First-principles data

- Rh₂Pt₄In₅Sn₃ (Pm, #6): DFT (r2SCAN) density 10.91 g/cm^3, average nearest-neighbour interatomic distance 2.690 Å, unit cell dimension c 9.940 Å, conventional unit-cell parameter β 104.1 °, average distance between Sn and its 6 nearest neighbours 2.809 Å, average distance between In and its 6 nearest neighbours 2.811 Å
- ZrScTi2Ni8Al4 (I4/mmm): DFT (r2SCAN) density 6.376 g/cm^3, average nearest-neighbour interatomic distance 2.546 Å, unit-cell parameter a 5.925 Å, unit cell dimension c 12.01 Å, average distance between Sc and its 14 nearest neighbours 2.789 Å, average distance between Zr and its 14 nearest neighbours 2.780 Å
- Mo6CoRh (Pm-3): DFT (r2SCAN) density 10.27 g/cm^3, average nearest-neighbour interatomic distance 2.510 Å, unit-cell parameter a 4.923 Å, average distance between Rh and its 12 nearest neighbours 2.759 Å, average distance between Co and its 12 nearest neighbours 2.745 Å
- CdBe₂HgTe₄ (I4̄2m, #121): DFT (r2SCAN) density 6.117 g/cm^3, average nearest-neighbour interatomic distance 2.580 Å, unit-cell parameter a 6.026 Å, unit cell dimension c 12.58 Å, average distance between Hg and its 4 nearest neighbours 2.815 Å, average distance between Be and its 4 nearest neighbours 2.503 Å
- BaSrTa₂N₂O₄ (Cm, #8): DFT (r2SCAN) density 8.303 g/cm^3, average nearest-neighbour interatomic distance 2.174 Å, unit-cell parameter a 9.929 Å, b lattice parameter 5.780 Å, unit cell dimension c 5.804 Å, conventional unit-cell parameter β 125.4 °
- TaPtSi (Pnma, #62): DFT (r2SCAN) density 14.80 g/cm^3, average nearest-neighbour interatomic distance 2.472 Å, unit-cell parameter a 6.442 Å, b lattice parameter 3.805 Å, unit cell dimension c 7.400 Å, average distance between Ta and its 13 nearest neighbours 2.895 Å [experimental value: a = 6.406, b = 3.805, c = 7.38 Å (powder XRD, on the paper's own axes)]
- In₃AlSbP₂As (Ima2, #46): DFT (r2SCAN) density 4.818 g/cm^3, average nearest-neighbour interatomic distance 2.545 Å, unit-cell parameter a 8.472 Å, b lattice parameter 8.527 Å, unit cell dimension c 12.03 Å, average distance between P and its 4 nearest neighbours 2.550 Å
- Ag₁₂InAu₃ (Fmm2, #42): DFT (r2SCAN) density 11.81 g/cm^3, average nearest-neighbour interatomic distance 2.891 Å, unit-cell parameter a 9.579 Å, b lattice parameter 11.60 Å, unit cell dimension c 10.13 Å, average distance between In and its 12 nearest neighbours 2.931 Å
- La₃Au₃Al₄Ga₂ (Cm, #8): DFT (r2SCAN) density 7.711 g/cm^3, average nearest-neighbour interatomic distance 2.737 Å, unit-cell parameter a 7.505 Å, b lattice parameter 13.01 Å, unit cell dimension c 6.077 Å, conventional unit-cell parameter β 114.3 °
- Ti₅Cu₃ (Im3̄m, #229): DFT (r2SCAN) density 6.044 g/cm^3, average nearest-neighbour interatomic distance 2.677 Å, unit-cell parameter a 6.182 Å, average distance between Cu and its 8 nearest neighbours 2.677 Å
- BaSrGe₂N₄ (I4̄, #82): DFT (r2SCAN) density 5.842 g/cm^3, average nearest-neighbour interatomic distance 2.080 Å, unit-cell parameter a 5.740 Å, unit cell dimension c 7.355 Å, average distance between Ge and its 4 nearest neighbours 1.882 Å
- Sn₂CdPb₂SeTe₄ (Amm2, #38): DFT (r2SCAN) density 7.077 g/cm^3, average nearest-neighbour interatomic distance 3.005 Å, unit-cell parameter a 6.371 Å, b lattice parameter 6.372 Å, unit cell dimension c 31.29 Å, average distance between Pb and its 6 nearest neighbours 3.214 Å
- ScGa₃Al₂P₆ (C222, #21): hybrid DFT (HSE06) density 3.198 g/cm^3, average nearest-neighbour interatomic distance 2.389 Å, unit-cell parameter a 5.537 Å, b lattice parameter 16.70 Å, unit cell dimension c 5.549 Å, average distance between Ga and its 4 nearest neighbours 2.378 Å
- Sn5CdTe5Se (Cm): DFT (r2SCAN) density 6.268 g/cm^3, average nearest-neighbour interatomic distance 2.956 Å, unit-cell parameter a 7.873 Å, b lattice parameter 13.19 Å, unit cell dimension c 7.729 Å, conventional unit-cell parameter β 110.1 °
- SrCa₃Au₂Zn₆ (Pm, #6): DFT (r2SCAN) density 6.365 g/cm^3, average nearest-neighbour interatomic distance 2.794 Å, unit-cell parameter a 7.435 Å, b lattice parameter 4.571 Å, unit cell dimension c 7.631 Å, conventional unit-cell parameter β 90.71 °
- CuAgZnSiTe4 (C2): DFT-PBEsol density 5.847 g/cm^3, average nearest-neighbour interatomic distance 2.574 Å, average distance between Cu and its 4 nearest neighbours 2.531 Å, average distance between Ag and its 4 nearest neighbours 2.703 Å